Computed values

crystal, space group, system, expt., method, remark, result
BaCl2·H2O, Pnma, -, -, r²SCAN, -, constant-volume specific heat capacity at 298 K 0.498 J/g·K
Se8SiV4, F-43m, -, -, r²SCAN, -, distance between the nearest silicon and selenium atoms 2.34 Å; distance between the nearest vanadium and selenium atoms 2.44 Å
IrSb2, P21/c, -, -, HSE06 + SOC, -, intrinsic electron or hole concentration at 600 K 6.1e+16 cm⁻³; intrinsic electron or hole concentration at 900 K 1.7e+18 cm⁻³
B4CuEr2O10, P21/c, for T = 600 K, -, r²SCAN, -, median mean free path of heat-carrying phonons 24 nm; median phonon group velocity (heat-carrying modes) 3.4 km/s; median lifetime of heat-carrying phonons 7.6 ps
chalcopyrite ZnSnP2, I-42d, -, -, r²SCAN, without LO-TO splitting, highest phonon wavenumber at q = 0 (without LO–TO splitting) 356 1/cm
BKLi2O3, Pnma, -, -, HSE06, -, ion-clamped dielectric constant 2.36; refractive index (RI) 1.54; birefringence Δn 0.043; reflectance in the transparent region below the gap 0.045; high-frequency polarizability α_∞ 6.06 Å³ per formula unit
PuBr3-type Cl3Dy, -, conduction electrons, -, r2SCAN + SOC, -, thermoelectric power (TEP) at 600 K with doping of 1e+18 per cubic centimetre -604 μV/K; thermoelectric power (TEP) at 600 K with doping of 1e+19 per cubic centimetre -406 μV/K; thermoelectric power (TEP) at 600 K with doping of 1e+20 per cubic centimetre -216 μV/K; thermoelectric power (TEP) at 600 K with doping of 1e+21 per cubic centimetre -74 μV/K
Mg3N2, P63/mmc, -, "Mg3N2 (Ia-3): refractive index = 2.3 (film, at 886 nm, spectroscopic ellipsometry)", HSE06, -, ion-clamped dielectric constant 4.75; refractive index (RI) 2.18; birefringence Δn 0.135; reflectance in the transparent region below the gap 0.138; high-frequency polarizability α_∞ 8.30 Å³ per formula unit
Cr3In2O8, C2/m, -, -, r2SCAN+U, -, formation energy per atom -2.1 eV per atom
In2O7Si2, Fd-3m, conduction electrons, -, r2SCAN + SOC, -, thermoelectric power (TEP) at 600 K with doping of 1e+18 per cubic centimetre -433 μV/K; thermoelectric power (TEP) at 600 K with doping of 1e+19 per cubic centimetre -240 μV/K; thermoelectric power (TEP) at 600 K with doping of 1e+20 per cubic centimetre -85 μV/K
Nb3S4, P63/m, for T = 600 K, -, r²SCAN, -, median velocity of phonons carrying heat along the worst-conducting direction 2.1 km/s; median lifetime of the phonons responsible for heat conduction along the hardest heat-flow direction 9.5 ps
F6KN, R-3m, -, -, r²SCAN, has imaginary modes, "phonon ω_min (imaginary modes negative) -46 1/cm; max. phonon frequency 814 1/cm; ω_LO,max at Γ 809 1/cm"
Cu2NiO4, I41/a, -, -, r2SCAN+U, has imaginary modes, "phonon ω_min (imaginary modes negative) -68 1/cm; max. phonon frequency 689 1/cm; ω_LO,max at Γ 688 1/cm"
CaO10P2V2, Fdd2, for T = 300 K, -, r2SCAN+U, -, intragrain lattice thermal conductivity along a for a grain size of 100 nm 2.5 W/m-K; b-axis κ_ph within one 100 nm crystallite 2.3 W/m-K; lattice thermal conductivity along the c axis within a single 100 nm grain 3.5 W/m-K
CoMg3O4, Cmmm, -, -, r2SCAN+U, -, Mg RMS displacement per axis at 0 K 0.047 Å; Co RMS displacement per axis at 0 K 0.038 Å; O RMS displacement per axis at 0 K 0.051 Å
AlCa2F7, Pnma, -, -, r²SCAN, without LO-TO splitting, highest phonon wavenumber at q = 0 (without LO–TO splitting) 681 1/cm